Computed values

When the (0 1 0) facet of monoclinic GeN2OSi (Cm) (9.0 Å film) is calculated with HSE03, the calculated band gap is 2.8 eV.
We ran r2SCAN on the (11-20) surface of CdPbSTe (R3m) (4.2 Å film) and found that its calculated band gap is 2.0 eV.
We ran LDA on the (001) surface of FePdSi2 (P21) (4.7 Å film) (remark: doubtful) and found that its calculated band gap is 0.2 eV.
Experimentally, Mg2Sn (Fm-3m) has a band gap of 0.21 eV (antifluorite, 298 K). When cubic magnesium stannide is calculated with r2SCAN+rVV10 (remark: doubtful: so small a gap may close between the k-points), the calculated band gap is 0.1 eV.
We ran PBE0@PBE on monoclinic Al2Ge2O7 (C2/c) and found that its calculated band gap is 6.3 eV.
When ScAlN2 (Pna21) is calculated with r2SCAN, the calculated band gap is 3.4 eV.
We ran WC on a thin (001)-oriented layer of CdIn2 (about 8 Å thick ({111} on the underlying cubic axes), with Sn for the outermost In) and found that its calculated band gap is 0.0 eV.
When monoclinic ordered Sn0.5Ge0.5Se0.75Te0.25 (Pm) is calculated with LDA, the calculated band gap is 0.2 eV.
In the lab, bulk AgAlO2 (R-3m) shows an optical gap of 3.6 eV (powder, diffuse reflectance). When the (11-20) facet of α-silver aluminum oxide (7.3 Å film) is calculated with HSE06@PBE, the calculated band gap is 2.7 eV.
We ran PBE0 on HfZrTi2O8 (Imm2) and found that its calculated band gap is 4.6 eV.
We ran HSE06@PBE on a two-dimensional crystal of In2Se5 and found that its calculated band gap is 2.0 eV.
We ran PBE on WPdSi (Fmm2) and found that its calculated band gap is 0.0 eV.
When Al5In3P4As4 (P1) is calculated with HSE06, the calculated band gap is 2.1 eV.
In the lab, bulk GaP0.5As0.5 (alloy, F-43m) shows a band gap of 2.0 eV (300 K). When the (11-20) facet of CuPt-ordered GaP0.5As0.5 (6.0 Å film) is calculated with WC, the calculated band gap is 0.3 eV.
When the (11-20) facet of trigonal AlCInO (P3m1) (5.1 Å film) is calculated with PBE, the calculated band gap is 0.0 eV.
Experimentally, MoO3 (Pnma) has a band gap of 2.9 eV (crystalline). We ran B3LYP on monoclinic β-molybdenum(VI) oxide and found that its calculated band gap is 3.2 eV.
We ran HSE06@PBE on Al8P4SbAs3 (R3m) and found that its calculated band gap is 1.5 eV.
In the lab, Ta2O5 (phase not stated) shows a band gap of 4.0 eV (approximate). We ran PBE0@PBE on orthorhombic tantala (Ta2O5) (Cmmm) and found that its calculated band gap is 4.7 eV.
When the (11-20) surface of CoAg (R-3m) (9.5 Å film) is calculated with PBE, the calculated band gap is 0.0 eV.
When the (11-20) surface of Ga2AlAs3 (P3m1) (4.1 Å film) is calculated with HSE06@PBE, the calculated band gap is 2.4 eV.
When the (11-20) facet of rhombohedral K4P2Zn (R-3m) (5.6 Å film) is calculated with HSE06@PBE, the calculated band gap is 1.1 eV.
We ran PBEsol on a two-dimensional crystal of PtS4Sn and found that its calculated band gap is 1.2 eV.
We ran PBE on NaAlO2 (P41212) and found that its calculated band gap is 3.6 eV.
We ran revPBE on trigonal HgMgS3Zn (P3m1) and found that its calculated band gap is 1.0 eV.